With r²SCAN+rVV10, we obtain for Bi2AlO5 (space group P21) a theoretical band gap of 1.32 eV.
With r²SCAN, we obtain for ZnSc2S4 thiospinel a theoretical band gap of 0.93 eV. Measurements on it find a band gap of 2.1 eV (powder, 300 K, optical).
Calculations on RbBeSb (space group P213) with r²SCAN yield a theoretical band gap of 1.15 eV.
With r²SCAN, we obtain for LaGa3O6 (space group R3) a theoretical band gap of 3.38 eV.
Calculations on TiGeMoO6 (space group P-421m) with r²SCAN+U yield a theoretical band gap of 0.00 eV.
Calculations on strontium scandate (space group Cmcm) (non-spin-polarized) with r²SCAN yield a theoretical band gap of 3.32 eV.
With HSE, we obtain for Eu3Cu2Se4 (space group R-3m) a theoretical band gap of 1.09 eV.
With r²SCAN, we obtain for Y2Ge (space group Amm2) a theoretical band gap of 0.00 eV.
Calculations on BiNbO5 (space group Immm) with r²SCAN+rVV10 yield a theoretical band gap of 0.00 eV.
With r²SCAN+rVV10, we obtain for HgGaTeSeI (space group Cm) a theoretical band gap of 1.48 eV.
With r²SCAN, we obtain for SrCrSnAs2 (space group Cmcm) a theoretical band gap of 0.00 eV.
With r²SCAN+rVV10, we obtain for GdBi3O6 (space group Cm) a theoretical band gap of 2.79 eV.
With r²SCAN, we obtain for ordered Hf0.125Ti0.875 (space group P-6m2) a theoretical band gap of 0.00 eV.
With HSE, we obtain for AgAsO3 (space group R-3) a theoretical band gap of 2.21 eV.
Calculations on Sn3O5Te (space group Pca21) with r²SCAN+rVV10 yield a theoretical band gap of 0.00 eV.
Calculations on Sn2NI (space group C2/c) with HSE yield a theoretical band gap of 0.90 eV.
With r²SCAN+rVV10, we obtain for MoTcBr7 (space group P-1) a theoretical band gap of 0.62 eV.
With HSE, we obtain for Pd4Hg4CdTe (space group P-4m2) a theoretical band gap of 0.00 eV.
With GGA-PBEsol, we obtain for Ni9Cu3Ge10Si2 (space group Pm) a theoretical band gap of 0.00 eV.
Calculations on scandium oxybromide (space group Pmmn) with HSE yield a theoretical band gap of 4.81 eV.
Calculations on Cu2CTe3 (space group C2/m) with r²SCAN+rVV10 yield a theoretical band gap of 0.00 eV.
With r²SCAN+rVV10, we obtain for TiSnAs2 (space group P-3m1) (non-spin-polarized) a theoretical band gap of 0.00 eV.
Calculations on NaLi2TlCd4Co2S8 (space group P-3m1) with HSE yield a theoretical band gap of 2.29 eV.
Calculations on K3SrF5 (space group Cmcm) with r²SCAN yield a theoretical band gap of 6.05 eV.
With HSE, we obtain for aluminium phosphate (space group I-4) a theoretical band gap of 7.79 eV. In experiments on AlPO4 (phase not stated), the optical gap is 8.1 eV.
With r²SCAN+rVV10, we obtain for NiCoMoS4 (space group P-4m2) a theoretical band gap of 0.00 eV.
Calculations on WAl2As4 (space group I-4) with r²SCAN+rVV10 yield a theoretical band gap of 0.00 eV.
Calculations on CaMnZnP2 (space group P3m1) with HSE yield a theoretical band gap of 1.52 eV.
Calculations on tetragonal iron(II) chromite with r²SCAN+U+rVV10 yield a theoretical band gap of 1.91 eV. In the lab, FeCr2O4 (Fddd) shows a band gap of 2.5 eV (single crystal, 10 K, optical conductivity onset from reflectivity).
With r²SCAN, we obtain for LiCa2NiN2 (space group P42/mnm) a theoretical band gap of 0.13 eV.
Calculations on SrScO (space group P4/nmm) with r²SCAN yield a theoretical band gap of 0.00 eV.
With r²SCAN, we obtain for NiAl3Ge3 (space group Pmm2) a theoretical band gap of 0.00 eV.